First-principles data

G0W0+BSE predicts that SiBr4 in I-42m (under 4 GPa pressure) has an E_b (lowest direct exciton) of 1.019 eV and an index of refraction at 589 nm (excitons included) of 2.025.
r2SCAN predicts that Ti4PtLi in P4/mmm has a density of 6.502 g/cm^3, an average nearest-neighbor distance ⟨d_NN⟩ of 2.773 angstrom, a lattice constant a of 3.057 angstrom, a unit cell dimension c of 10.76 angstrom and an avg. NN distance at the Li site (12 neighbors) of 2.979 angstrom.
PET-MAD-S 1.6 (machine-learned potential) gives Ag3Si in Pmm2 a bulk modulus B of 97 GPa.
PBEsol+SOC gives ZnPtHfMg in F-43m a calculated energy band gap of 0.00 eV.
PBEsol predicts that YRhAuCd in Pmmm (remark: without LO-TO splitting) has a highest-frequency Γ mode without LO–TO splitting of 180 cm^-1.
MACE-MPA-0 (machine-learned potential) predicts that Cu2CdSnSe3S in Cm has a V/N of 24.4 A^3/atom.
evGW0@r2SCAN gives ZnHg2CdTe4 in P3m1 a calculated energy band gap of 0.61 eV.
PET-OMat-S (machine-learned potential) predicts that BiNaK2 in F-43m (remark: without LO-TO splitting) has a highest-frequency Γ mode without LO–TO splitting of 119 cm^-1.
r2SCAN gives AuAg2LiNa2C6 in C2 a V/N of 19.6 A^3/atom.
PBEsol gives ZnAg2SiO4 in I-42m a V/N of 12.6 A^3/atom. In experiments on ZnAg2SiO4 (Pc), the volume is 12.98 Å³/atom (diffraction).
EV93 gives YAuO2 in R-3m a mean electronic dielectric constant ε_∞ of 5.146, an optical absorption threshold at 10 per micron of 3.124 eV, a reflectance R at λ = 589 nm of 18.04 %, a RI at 589 nm of 2.477, an imaginary part of the refractive index at 589 nm of 0.000 and a RI at 193 nm of 2.130.
HSE06 gives ThSrCl6 in R-3 a wavenumber of the lowest-lying optical phonon at the Brillouin zone centre (negative if imaginary) of 53.28 cm^-1.